Computed values

compound & symmetry & case & method & remark & result & expt. \\
\hline
PdNiSi2 & - & (010) film, about 11 Å thick (on the ordered crystal's own axes) & PBE & - & average DOS within approximately ±0.2 eV of the Fermi level 0.369 states/eV per atom & - \\
AgInI$_{4}$ & P2/m & sheet, N = 2 layers & PBE & - & computed minimum direct band gap 0.714 eV & - \\
NaLuS2 & R-3m & N substituting for S, 1 in 14 & WC & doubtful: it includes the strain energy of another functional's geometry & substitutional energy 3.0 eV & - \\
YGaAl$_{2}$N$_{4}$ & P3m1 & neutral N-site vacancy (next to 1 Al), 32-atom host supercell & HSEsol & - & computed largest E$_{g}$ near the Fermi energy 0.972 eV; computed occupied-unoccupied gap 0.752 eV; total magnetization of the cell 1 μ_B; maximum site-projected spin moment 0.179 μ_B & - \\
NbWS$_{4}$ & C2/m & sheet, N = 2 layers & PBE+D3(BJ) & - & average DOS within approximately ±0.2 eV of the Fermi level 0.457 states/eV per atom & - \\
Cu$_{2}$ClBr & Pmc2$_{1}$ & (010) facet, slab thickness = 19.9 Å & PBE & - & VBM depth below vacuum 5.0 eV & - \\
BP & - & sheet & MS2 & - & EA 4.0 eV & - \\
TaNb$_{2}$C$_{3}$ & I4/mmm & (001) facet, slab thickness = 20.2 Å & LDA & - & average DOS within approximately ±0.2 eV of the Fermi level 0.325 states/eV per atom & - \\
CoNiB & Ima2 & (010) surface, 5.0 Å film & PBE & - & average DOS within approximately ±0.2 eV of the Fermi level 1.073 states/eV per atom; spin polarization near the Fermi level -38.00 %; maximum site-projected spin moment 1.284 μ_B & - \\
Ta2Si & I4/mcm & Sn substituting for Si, 12.5% Sn & r2SCAN & - & average DOS within approximately ±0.4 eV of the Fermi level 0.560 states/eV per atom & - \\
GaSe & - & neutral Se-site vacancy in a sheet, 36-atom simulation cell, Se-rich chemical potentials & PBE+D3 & doubtful: it includes the strain energy of another functional's geometry & formation energy 2.8 eV & - \\
PbCdSeTe & R3m & Sb-on-Te substitution, 1 of 7 replaced & PBE & - & cell length a 4.368 Å; lattice parameter c 21.15 Å; average distance from the dopant site to its 6 nearest neighbors 3.104 Å; relative change in volume per atom -0.422 % & - \\
InGa$_{4}$P$_{5}$ & R3m & (11-20) facet, slab thickness = 3.9 Å & PBEsol & - & E$_{surf}$ 0.6 J m-2 & - \\
WMo$_{3}$S$_{8}$ & Pmm2 & neutral Mo self-interstitial, 24-atom host supercell & optB88-vdW & - & total magnetization of the cell 0.007 μ_B; maximum site-projected spin moment 0.003 μ_B & - \\
CaAl$_{2}$PbSi & P3m1 & - & PET-OMAD-S (machine-learned potential) & - & C$_{44}$ 14.41 GPa & - \\
antifluorite Mg$_{2}$Ge & Fm-3m & (311) facet, slab thickness = 5.8 Å & r2SCAN & - & electron work function 4.3 eV & - \\
ZrTiN$_{2}$ & C2/m & (010) facet, slab thickness = 4.7 Å & SevenNet-l3i5 (machine-learned potential) & - & E$_{surf}$ 2.4 J m-2 & - \\
cubic PdSe$_{2}$ & - & (001) facet, slab thickness = 9.4 Å & r2SCAN & - & average nearest-neighbour interatomic distance 2.451 Å; slab thickness between the outermost nuclei 7.886 Å; shortest interatomic distance 2.372 Å & - \\
MnGa & - & (110) film, roughly 9 Å in thickness, a {100} face of the cubic parent, outermost gallium substituted with tin & PBEsol & - & average DOS within approximately ±0.2 eV of the Fermi level 0.545 states/eV per atom; spin polarization near the Fermi level -21.62 %; maximum site-projected spin moment 2.514 μ_B & - \\
LaIrSi$_{3}$ & I4mm & Pd-on-Ir substitution, 1 of 5 replaced & PBEsol & - & substitutional energy 0.6 eV & - \\
CuPt-ordered Ga2AsSb & R3m & - & PBE & doubtful: it includes the strain energy of another functional's geometry & ΔE$_{f}$ -0.2 eV per atom & - \\
Sb2SeTe2 & R3m & - & HSE06 & - & computed minimum direct band gap 0.296 eV & Sb2SeTe2 (alloy, R-3m): band gap 0.42 eV (98 K, FTIR) \\
Bi2InSbTe3Se3 & Cm & sheet, 2 layers & HSE06@PBE & - & EA 4.6 eV & - \\
B2 ScAl & Pm-3m & - & PBEsol & - & cell length a 3.344 Å; density 3.193 g/cm3; average nearest-neighbour interatomic distance 2.896 Å; mean interatomic distance between aluminum and its 8 nearest neighbouring atoms 2.896 Å & a = 3.45 Å (CsCl type, 298 K) \\